Simulation summary

PET-OMat-S (machine-learned potential) gives cubic cesium manganese fluoride [Pm-3m, #221] a compression modulus of 57 GPa. DFT-PBEsol predicts that orthorhombic GaAl2P2As [Imm2, #44] has a V/N of 21 Å^3/atom. DFT (LDA) gives orthorhombic CoAgCu2 [Pmm2, #25] (+0.8% [001] uniaxial strain) an average DOS within approximately ±0.2 eV of the Fermi level of 0.890 states/eV per atom, an average electron speed at the Fermi level of 2.916 10⁵ m/s, a spin polarization near E_F of -60.12 % and a maximum site-projected spin moment of 1.441 μB. DFT-PBEsol predicts that tetragonal PrAg2Si2 [I4/mmm, #139] has an average DOS within approximately ±0.2 eV of the Fermi level of 2.741 states/eV per atom, a spin polarization near E_F of 90.10 % and a maximum site-projected spin moment of 2.076 μB. EAM (force field) predicts that monoclinic TiMo [C2/m, #12] (uniaxial strain ∥ [001]: +2.25%, transverse dimensions constant) has an E_strain of 5.305 meV atom⁻¹ and an axial stress under uniaxial loading (tensile positive) of 4.375 GPa. As measured, SrSnO3 (perovskite, Pnma) has a static permittivity of 18 (ceramic, 293 K, at 1 MHz). DFT-PBE gives cubic strontium stannate [Pm-3m, #221] (remark: doubtful) a static ε_r of 90. DFT-PBE predicts that MgZnO2 [Cm] (remark: doubtful) has a m_h* (harmonic average over directions) of 0.952 m₀. HSE06@PBE predicts that YAlO3 [R32] has a computed min. direct gap of 6.419 eV. PET-MAD-S 1.6 (machine-learned potential) predicts that tetragonal Ba2SnPbO6 [P4/mmm, #123] has a V/N of 15 Å^3/atom. Experiment gives unstrained RbBr (Fm-3m) a band gap of 7.5 eV (at an uncertain temperature). DFT (r2SCAN) gives cubic rubidium bromide [Pm-3m, #221] (under biaxial strain of +2% in the (001) plane, other dimensions fixed) a computed min. direct gap of 5.050 eV. Measurements on AlCu (C2/m) find a volume of 14.03 Å³/atom (diffraction). DFT (r2SCAN) predicts that AlCu [P-6m2] has a V/N of 13 Å^3/atom. As measured, BN (hexagonal (layered), P63/mmc) has a smallest direct gap of 6.42 eV (film, 300 K, photocurrent excitation spectroscopy). hybrid DFT (HSE06) predicts that cubic boron nitride [F-43m, #216] (+1.5% [111] uniaxial strain) has a computed min. direct gap of 10.12 eV. DFT (r2SCAN) gives TeSe3 [P4/mmm] a crystal density of 6.084 g/cc and a mean nearest-neighbour (NN) spacing of 2.890 angstrom. PET-OMAD-S+D3(BJ) (machine-learned potential) gives cubic cesium tin(IV) iodide [Fm-3m, #225] (-2% [001] uniaxial strain) (remark: without LO-TO splitting) a top zone-centre optical mode of 170 1/cm. DFT (r2SCAN) gives monoclinic CaYCo4O7 [C2, #5] a magnetization M of 0.0 μB/atom. DFT-PBEsol gives Bi4PO4I [C2/m] (+1.5% biaxial strain in the (001) plane) a lattice parameter a of 12.89 angstrom, a b lattice parameter of 3.918 angstrom, a cell parameter along the c axis of 8.050 angstrom, a crystal density of 8.952 g/cc, a mean nearest-neighbour (NN) spacing of 2.432 angstrom and a shortest O–X distance (X in the first shell) of 2.216 angstrom. PBE+U predicts that monoclinic Sr2CoZn2F10 [C2/m, #12] has a lattice parameter a of 18.44 angstrom, a b lattice parameter of 6.050 angstrom, a cell parameter along the c axis of 7.640 angstrom and a conventional unit cell angle β of 110.2 degrees. MACE-MPA-0 (machine-learned potential) gives FeCrSiGe [P21] (+0.5% biaxial strain in the (100) plane) an E_strain of 0.499 meV atom⁻¹ and a ⟨σ_∥⟩ (tension positive) of 1.267 GPa. Experiment gives CuF2 (monoclinic distorted rutile, P21/c) an ordered moment of 0.75 μB (for Cu, neutron powder diffraction). rVV10 gives orthorhombic copper(II) fluoride [Pbca, #61] a maximum site-projected spin moment of 0.641 μB. DFT-PBEsol gives PVO3 [P4mm] (at 5 GPa) a V/N of 11 Å^3/atom. non-SCC DFTB (tight binding) gives beta-silicon nitride (biaxial ε_∥ = +2.4%, (0001) plane) an E_strain of 22.25 meV atom⁻¹ and a ⟨σ_∥⟩ (tension positive) of 13.64 GPa. DFT (r2SCAN) predicts that wurtzite zinc telluride (-2% [0001] uniaxial strain) has an E_strain of 3.750 meV atom⁻¹ and an axial stress under uniaxial loading (tensile positive) of -1.878 GPa. PET-OMAD-S (machine-learned potential) gives rhombohedral ordered K0.5Na0.5Cl [R-3m, #166] a lowest ω_opt(Γ) (< 0 if imaginary) of 110.2 1/cm. rigid-ion Morse (force field) gives monoclinic ordered Sn0.25Si0.75O2 [C2/m, #12] (-1% [010] uniaxial strain) an E_strain of 1.040 meV atom⁻¹ and an axial stress under uniaxial loading (tensile positive) of -3.696 GPa. DFT-PBEsol predicts that VW3 [Cmmm] (+0.8% biaxial strain in the (010) plane) has a V/N of 15 Å^3/atom. DFT (r2SCAN) gives hexagonal ordered Pt2Ge0.5Sn0.5 [P-6m2, #187] a crystal density of 16.48 g/cc, a mean nearest-neighbour (NN) spacing of 2.654 angstrom, a lattice parameter a of 4.470 angstrom, a cell parameter along the c axis of 5.657 angstrom and a mean Sn-site bond distance (CN = 3) of 2.581 angstrom. PET-OMat-S (machine-learned potential) gives orthorhombic CuMnCl4 [Cmmm, #65] (remark: doubtful: it relaxed to a cell whose proportions differ from the given one's by over 8%) a V/N of 24 Å^3/atom. PET-OMat-S (machine-learned potential) gives Pt3Cu3Al2 [R-3m] a formation energy of -0.5 eV per atom. Experimentally, unstrained InP (F-43m) has a volume of 25.03 Å³/atom (diffraction). PET-OMat-S (machine-learned potential) predicts that zinc-blende indium phosphide (-3% [110] uniaxial strain) has a V/N of 26 Å^3/atom. rVV10 predicts that SnSiC2 [R3m] has a computed E_g of 0.0 eV. DFT-PBEsol predicts that a free-standing 2D crystal of TiSTe has a lattice parameter a of 3.413 angstrom, a b lattice parameter of 6.087 angstrom, a mean nearest-neighbour (NN) spacing of 2.516 angstrom, a vertical height h between the lowest and highest atoms of 3.770 angstrom, a shortest Ti–X distance (X in the first shell) of 2.403 angstrom and a longest Ti bond length in the first coordination shell of 2.406 angstrom. DFT-PBEsol gives monoclinic CSi2 [Cm, #8] an average DOS within approximately ±0.4 eV of the Fermi level of 0.094 states/eV per atom, a Hill shear modulus of 88.43 GPa and an E_VRH of 219.6 GPa.